Computed values

- ordered W₀.₅Mo₀.₅Si₂ (No. 65), biaxially strained by -3% in the (100) plane: DFT (LDA) lattice constant a 4.546 Å, lattice constant b 7.541 Å, lattice constant c 4.362 Å, density 8.710 g/cm³, mean distance to the nearest neighbour 2.506 Å, shortest distance from W to its first shell of neighbours 2.515 Å
- ordered Cd₀.₅Zn₀.₅Se (No. 166): DFT-PBE mean Fermi velocity 4.219 10⁵ m/s
- LiAl2 (Fm-3m): MS2 energy of formation 0.2 eV per atom
- ordered In₀.₇₅Al₀.₂₅As (No. 8): DFT (LDA) volume 26 Å³ per atom
- SbI₃Cl₈ (No. 2), -0.5% [100] uniaxial strain: PBE+D3(BJ) volume 32 Å³ per atom [experimental value: unstrained SbI3Cl8 (P-1): volume = 31.29 Å³/atom (diffraction)]
- HfTi3O8 (P-42m): SevenNet-l3i5 (machine-learned potential) energy of formation -3.1 eV per atom
- Ti₂CN (No. 123), +0.8% [100] uniaxial strain: GFN1-xTB (tight binding) (remark: without LO-TO splitting) top optical phonon 508 cm⁻¹
- ScSbSe₂Te (No. 160): PET-OMAD-S+D3(BJ) (machine-learned potential) volume 25 Å³ per atom